First-principles data

When Pd$_{2}$PtSn (space group P4/mmm) is calculated with vdW-DF2 (remark: without LO-TO splitting), the ω$_{max}$(Γ) is 150 cm^-1.
When BeCl$_{3}$Cs (space group C2/m) is calculated with r2SCAN meta-GGA (remark: doubtful: two programs disagree under PBEsol), the unit-cell parameter a is 11.34 Å.
We ran DFT (PBEsol) on B3 calcium oxide and found that its static relative permittivity is 7.1. Experiment gives CaO (NaCl type, Fm-3m) a static permittivity of 11.8.
We ran r2SCAN meta-GGA on GeIn$_{2}$O$_{7}$Si (space group Imma) (remark: doubtful) and found that its hole effective mass (harmonic mean over directions) is 4.416 m_e.
We ran PET-OMat-S (machine-learned potential) on Cu$_{3}$S$_{2}$Sn$_{2}$ (space group R$\bar{3}$m) and found that its compression modulus is 41 GPa.
We ran r2SCAN meta-GGA on ZrAuIn (space group P63mc) and found that its mean atomic volume is 21.1 Å³/atom.
We ran HSE06 hybrid DFT on AlAu$_{2}$Ti (space group Fm$\bar{3}$m) and found that its calculated bandgap is 0.00 eV.
When M-type lutetium tantalate (space group C2/c) (-0.8% biaxial strain in the (001) plane) is calculated with PET-MAD-S 1.6 (machine-learned potential), the strain energy is 1.316 meV per atom and the mean in-plane stress (negative in compression) is -2.243 GPa.
We ran r2SCAN+rVV10 on Cu$_{4}$InMn (space group F$\bar{4}$3m) (+1% uniaxial strain along [110]) and found that its near-Fermi-level density of states (DOS, window half-width ≈ 0.2 eV) is 0.319 states/eV per atom, its spin polarization P close to the Fermi level is 27.57 %, its maximum local spin moment is 4.282 μ_B, its strain energy is 0.565 meV per atom and its uniaxial stress σ (positive in tension) is 1.384 GPa. In experiments on unstrained Cu4InMn (P63mc), the ordered moment is 4.5 μB (for Mn, at 22 K, by neutron diffraction).
When ordered InBr$_{0.6}$I$_{0.4}$ (space group C2/m) is calculated with PET-OMAD-S (machine-learned potential), the VRH shear modulus G is 4.52 GPa, the VRH-averaged elastic modulus E is 12.38 GPa, the maximum zone-centre phonon frequency ω$_{max}$ of the modelled cell is 93.19 cm^-1, the Poisson's ratio ν$_{H}$ in the Hill approximation is 0.370, the v$_{L}$ (polycrystal) is 2.109 km s⁻¹ and the shear sound speed (polycrystalline) is 0.958 km s⁻¹.
We ran r2SCAN-L on VRu2Zn (space group Fm-3m) (at 10 GPa) and found that its near-Fermi-level density of states (DOS, window half-width ≈ 0.2 eV) is 0.888 states/eV per atom and its mean carrier speed at the Fermi energy is 3.317 10⁵ m/s.
When GeHfO$_{8}$Si$_{2}$ (space group Cmm2) is calculated with r2SCAN meta-GGA, the distance from Si to its farthest first-shell neighbor is 1.907 Å.
We ran HSE06+D3(BJ) on zirconium ditelluride (ZrTe$_{2}$) (space group R$\bar{3}$m) (at 1.5 GPa) and found that its calculated bandgap is 0.00 eV.
We ran DFT (PBEsol) on LaNiSc$_{2}$ (space group P4mm) and found that its directionally averaged resistivity–mean free path product is 15.20 10⁻¹⁶ Ω m², its basal-plane ρλ is 12.82 10⁻¹⁶ Ω m², its (ρλ)_c is 24.14 10⁻¹⁶ Ω m², its Poisson's ratio ν$_{H}$ in the Hill approximation is 0.351, its v$_{L}$ (polycrystal) is 4.023 km s⁻¹ and its shear sound speed (polycrystalline) is 1.927 km s⁻¹.
When K2CdPbO4 (space group P2/m) is calculated with DFT (PBEsol), the shear sound speed (polycrystalline) is 2.520 km s⁻¹ and the θ$_{D}$^el is 337.5 K.
When D03 Fe$_{3}$Ge (-2.4% uniaxial strain along [111]) is calculated with HSE06 hybrid DFT (remark: without LO-TO splitting), the ω$_{max}$(Γ) is 297 cm^-1.
When Cd5Se2Te3 (space group R3m) is calculated with PET-MAD-S 1.6 (machine-learned potential), the E$_{form}$ is -0.64 eV per atom.
We ran MACE-MPA-0+D3(BJ) (machine-learned potential) on GeTe$_{4}$Zn$_{2}$ (space group I$\bar{4}$2m) (+0.75% uniaxial strain along [100]) and found that its lowest ω$_{opt}$(Γ) (< 0 if imaginary) is 52.05 cm^-1.
When magnesium silicide (Mg$_{2}$Si) (space group P$\bar{6}$2m) is calculated with r2SCAN meta-GGA, the near-Fermi-level density of states (DOS, window half-width ≈ 0.2 eV) is 0.196 states/eV per atom.
We ran r2SCAN meta-GGA on Ca$_{4}$Se$_{5}$Sr$_{2}$Te (space group C2) and found that its mean atomic volume is 28.8 Å³/atom.
When AsBa$_{4}$Cu$_{2}$P (space group P2/m) is calculated with HISS, the calculated direct band gap is 1.399 eV.
When monoclinic gallium(III) sulfide (-1% uniaxial strain along [010]) is calculated with HSE06 hybrid DFT, the calculated direct band gap is 2.924 eV, the strain energy is 0.373 meV per atom and the uniaxial stress σ (positive in tension) is -0.529 GPa. Experimentally, unstrained Ga2S3 (Cc) has a band gap of 3.2 eV.
We ran DFT-LDA on CsAgHfF6 (space group P312) and found that its calculated direct band gap is 3.133 eV.
When Mo$_{2}$S$_{8}$TaV (space group Pmm2) (+4.5% shear strain between [010] and [100]) is calculated with rVV10, the lowest ω$_{opt}$(Γ) (< 0 if imaginary) is 19.86 cm^-1.